Q: What does MACE-MPA-0 (machine-learned potential) give for K2InGaSe4 (space group I-42m)?
A: The formation energy is -0.93 eV/atom.

Q: What does LDA give for tetragonal Cu₂ZnSnSe₄ (CZTSe) (space group I-42m, no. 121) (+1.6% equibiaxial strain in (001), other strain components zero)?
A: The energy relative to the unstrained cell is 5.100 meV/atom and the mean in-plane stress, positive in tension is 2.312 GPa.

Q: What does LDA give for hexagonal AlGaSc₂O₆ (space group P-6m2, no. 187) (at 4 GPa)?
A: The change in volume is -1.798 %.

Q: What does RPBE give for tetragonal AlGaSb₂ (space group P-4m2, no. 115) (-3% equibiaxial strain in (001), other strain components zero) (remark: without LO-TO splitting)?
A: The highest zone-center phonon is 339 cm-1.

Task: estimate the rev-vdW-DF2 result for monoclinic Pd₂Se₃S (space group P2₁, no. 4).
Answer: formation energy -0.28 eV/atom

Q: What does PBE+U give for orthorhombic CoLa₄LiO₈ (space group Cmmm, no. 65)?
A: The lattice constant a is 5.326 Å, the lattice constant b is 12.99 Å and the lattice constant c is 5.331 Å.

Q: What does HSE06@PBE give for CdZnS2 (space group R3m) (-3% biaxial strain in the (0001) plane, other dimensions held)?
A: The computed smallest direct gap is 2.335 eV.

Q: What does r2SCAN give for NiCuBC (space group Amm2)?
A: The computed band gap is 0.00 eV.

Q: What does PBEsol give for NaLiTaNbO6 (space group R3)?
A: The elastic Debye temperature is 493.0 K.

Task: estimate the SevenNet-l3i5+D3(BJ) (machine-learned potential) result for monoclinic InSc₅N₆ (space group P2/m, no. 10).
Answer: lowest optical phonon at the zone centre (negative if imaginary) 129.2 cm⁻¹

Task: estimate the SevenNet-l3i5 (machine-learned potential) result for rhombohedral ScAlO₃ (scandium aluminate) (space group R32, no. 155).
Answer: volume 10.3 Å³/atom
As measured, ScAlO3 (Pnma) has a volume of 9.30 Å³/atom (293 K, diffraction).

Task: estimate the PBE result for beta-cristobalite silicon dioxide (space group I-42d, no. 122) ((001) biaxial strain, ε = -0.5%).
Answer: lattice constant a 5.016 Å, lattice constant c 7.398 Å, density 2.144 g/cm³, mean distance to the nearest neighbour 1.626 Å, shortest distance from Si to its first shell of neighbours 1.626 Å and longest distance from Si to its first shell of neighbours 1.626 Å
In experiments on unstrained SiO2 (hexagonal), the density is 2650 kg/m³, or 2.65 g/cm³ (298 K). In experiments on unstrained SiO2 (β-cristobalite, I-42d), a = 5.07, c = 7.17 Å.